Calculated properties

Q: What does PBEsol give for a neutral rhenium monovacancy in W₃Re (Pm3̄n) (periodic cell with 32 atoms)?
A: The density of states within about 0.4 eV of the Fermi energy is 0.662 states/eV per atom.

Task: estimate the PET-MAD-S 1.6 (machine-learned potential) result for C40 tantalum disilicide (P6₄22).
Answer: mean atomic volume 14.2 Å^3/atom
Experimentally, it has a volume of 14.47 Å³/atom (diffraction).

Q: What does PBE+D3(BJ) give for 2H-tin disulfide (P3̄m1) (at a (0001) biaxial strain of -2.4%)?
A: The computed largest energy gap near the Fermi level is 1.451 eV and the computed HOMO-LUMO gap is 1.451 eV.
When SnS2 (P-3m1) is measured, the band gap is 2.22 eV (single crystal, n-type, grown by chlorine vapor transport).

Q: What does LDA (VWN) give for L12 VPt₃?
A: The net magnetic moment μ is 0.31 μB/atom.
Experimentally, it has a saturation moment per atom of 0.0253 μB (Cu3Au type, atomically ordered).

Task: estimate the r2SCAN+rVV10 result for GeBi₂Te₄ (R3̄m).
Answer: hole effective mass mh* harmonically averaged over directions 0.155 m₀

Task: estimate the r2SCAN+rVV10 result for a neutral selenium-on-sulfur antisite (site 2 of 3) in Pt₃TeS₃Se₂ (Cm) (periodic cell with 27 atoms) (remark: doubtful).
Answer: density of states within about 0.4 eV of the Fermi energy 0.203 states/eV per atom

Q: What does TPSS give for an Al₃P₂As(010) slab (Imm2) (thickness t = 17.6 Å) (remark: doubtful: it includes the strain energy of another functional's geometry)?
A: The γ_surf is 0.92 J/m^2.

Q: What does HSE03 give for a (100)-cut slab of germanium telluride (thickness ~12 Å, Pb replacing the outermost Ge atoms)?
A: The conduction band minimum below the vacuum level is 3.37 eV.

Q: What does PBEsol give for the (0001) surface of A-type Lu2O3 (P-3m1) (11.4 Å film)?
A: The E_vac − E_VBM is 6.46 eV.

Q: What does PBEsol give for Hf₄AuZn (C2/m)?
A: The density of states within about 0.4 eV of the Fermi energy is 0.591 states/eV per atom.

Task: estimate the PBE+D3(BJ) result for sulfur replacing tellurium (site 2 of 3) in tsumoite (bismuth monotelluride) (1-in-18 replacement).
Answer: cell length a 4.405 Å, c-axis lattice parameter 23.71 Å, average nearest-neighbor distance at the 3-coordinate dopant site 2.801 Å and volume change per atom -1.050 %

Q: What does PBEsol give for a neutral rhenium monovacancy in ReRu₃ (P6₃/mmc) (periodic cell with 24 atoms)?
A: The average outward displacement of the defect's nearest neighbors is -0.009 Å and the maximum displacement of a host atom from its unrelaxed position is 0.044 Å.

Q: What does PBE give for Y₂ZnSe₄ (Fd3̄m)?
A: The bulk modulus B0 is 55 GPa.

Task: estimate the r2SCAN result for Ti₃Co₃Ge₂Si (P6̄).
Answer: density of states within about 0.4 eV of the Fermi energy 0.668 states/eV per atom

Task: estimate the PBEsol result for a neutral iron monovacancy (site 4 of 4) in Fe₇Ni (Cmmm) (32-site supercell, μ_Ni at the Ni-rich limit).
Answer: formation enthalpy 2.14 eV

Q: What does PBE give for silicon replacing indium (site 3 of 3) in In₆AsSb₅ (P4̄m2) (1-in-12 replacement)?
A: The cell length a is 4.636 Å, the c-axis lattice parameter is 19.50 Å, the average nearest-neighbor distance at the 4-coordinate dopant site is 2.675 Å and the volume change per atom is -1.085 %.

Task: estimate the PBE result for Zr₄O₄Te₃S (R3).
Answer: effective mass of electrons 1.27 m₀

Task: estimate the SCAN result for selenium replacing sulfur (site 3 of 4) in MoReS₄ (P1̄) (1-in-16 replacement) (remark: doubtful: it includes the strain energy of another functional's geometry).
Answer: energy of substitution 0.28 eV

Q: What does HSE06@PBE give for a rutile-type silica(100) slab (thickness t = 6.3 Å)?
A: The conduction band minimum below the vacuum level is 3.48 eV.
In experiments on SiO2 (phase not stated), the electron affinity is 0.9 eV.

Q: What does r2SCAN give for a sheet of AlBN2?
A: The E_vac − E_VBM is 5.53 eV.

Task: estimate the PBE result for a PtNiSi₂(110) slab (P4mm) (thickness t = 9.2 Å).
Answer: density of states within about 0.2 eV of the Fermi energy 0.212 states/eV per atom

Q: What does RPBE give for an In₂PSb(112̄0) slab (P3m1) (thickness t = 4.4 Å)?
A: The conduction band minimum below the vacuum level is 3.28 eV.

Q: What does HSE03 give for PbSnSSe (R3m)?
A: The computed smallest valence-to-conduction band gap at the same k-point is 0.322 eV.

Q: What does WC give for a neutral N interstitial in Na3BN2 (P21/c) (24-atom cell)?
A: The computed largest energy gap near the Fermi level is 0.804 eV and the computed HOMO-LUMO gap is 0.804 eV.

Q: What does PBEsol give for a β-InGaO₃(001) slab (thickness t = 11.8 Å)?
A: The E_vac − E_VBM is 6.57 eV.

Q: What does PBEsol give for NiAs-type VP (P63/mmc)?
A: The density of states within about 0.2 eV of the Fermi energy is 0.606 states/eV per atom and the mean Fermi speed is 2.579 10⁵ m/s.

Q: What does SevenNet-l3i5 (machine-learned potential) give for WMoO₆ (P4mm)?
A: The mean atomic volume is 14.5 Å^3/atom.

Task: estimate the PBEsol result for silver thiophosphate (Pmn2₁).
Answer: cell length a 7.536 Å, lattice constant b 6.783 Å, c-axis lattice parameter 6.448 Å, D_calc 4.865 g/cm³, mean distance to the closest neighbouring atom 2.220 Å and smallest interatomic separation 2.055 Å
As measured, Ag3PS4 (Pmn21) has a = 7.638, b = 6.853, c = 6.498 Å (single crystal, 296 K, single-crystal XRD, on the paper's own axes).

Q: What does PBEsol give for a TiVO₄(010) slab (Cmmm) (thickness t = 9.9 Å)?
A: The computed electronic band gap is 0.00 eV.

Q: What does PBE+D3(BJ) give for an isolated sheet of Sn₂S₃Se (Pmc2₁) (2 layers thick) (remark: doubtful)?
A: The conduction band minimum below the vacuum level is 5.17 eV.

Q: What does MACE-MPA-0+D3(BJ) (machine-learned potential) give for In₂Al₂N₃P (Cm)?
A: The mean atomic volume is 14.9 Å^3/atom.

Q: What does PET-OMat-S (machine-learned potential) give for Ge4BiSb3Te10 (Pm)?
A: The enthalpy of formation is -0.09 eV atom⁻¹.